Simulation summary

YSc2InN4 (space group Pmmm), +2.25% biaxial strain in the (010) plane
functional: PET-OMat-S (machine-learned potential)
E_strain: 12.72 meV/atom
avg. in-plane stress (+ = tension): 6.716 GPa

Cd2HgZn2S5 (space group R3m)
functional: r2SCAN
electron band mass: 0.14 m_e

NaGaSi (space group P63/mmc)
functional: PBEsol
remark: without LO-TO splitting
highest phonon wavenumber at q = 0 (without LO–TO splitting): 393 cm⁻¹

MgAgAs-type LuNiSb
functional: LDA
volume: 19.0 Å^3/atom
measured: volume 20.04 Å³/atom (diffraction)

AgAl3Co2 (space group P4/mmm)
functional: r2SCAN
E_f: -0.36 eV/atom

full-Heusler Co2FeSi, +1.5% isotropic strain within the (001) plane
functional: r²SCAN+SOC
DOS within ~0.2 eV of E_F: 0.194 states/eV per atom
maximum local spin moment: 3.102 Bohr magnetons
maximum absolute site-resolved orbital moment m_orb: 0.038 Bohr magnetons
measured: unstrained Co2FeSi (L2_1 full Heusler, Fm-3m): ordered moment 2.6 μB (for Fe, 300 K, XMCD at L2)

Ba4InSb4Tl3 (space group Cm)
functional: HSE06
remark: doubtful: it includes the strain energy of another functional's geometry
mixing energy relative to BaTlSb and BaInSb in the P63mc structure: 1.705 meV/atom

alpha-gallium sesquioxide (space group R-3c)
functional: PBEsol
remark: without LO-TO splitting
highest phonon wavenumber at q = 0 (without LO–TO splitting): 672 cm⁻¹
measured: Ga2O3 (corundum, R-3c): highest zone-centre phonon 686.7 cm⁻¹ (film, Raman scattering)

As2Ba2Sr (space group P-3m1)
functional: revTPSS
theoretical E_g: 0.46 eV

TaNbSiC3 (space group P3m1), on the lattice of TaCrSiC3
functional: HSE06
remark: without LO-TO splitting
highest phonon wavenumber at q = 0 (without LO–TO splitting): 826 cm⁻¹

Ru2Pd4NiPtGe4 (space group I-42m)
functional: LDA
DOS within ~0.4 eV of E_F: 0.744 states/eV per atom

BiCaO3 (space group R3), under 10 GPa
functional: r2SCAN
total (electronic + ionic) dielectric constant: 16.0